Computed values

Crystal & Symmetry & Functional & Volume [Å³ per atom] & experiment \\
\hline
inverse spinel CuFe$_2$O$_4$ & No. 74 & hybrid DFT (HSE06) & 10.5 & - \\
Ba2YCu3O7 & Pmmm & vdW-DF3-opt2 & 13.2 & volume 13.33 Å³/atom (diffraction) \\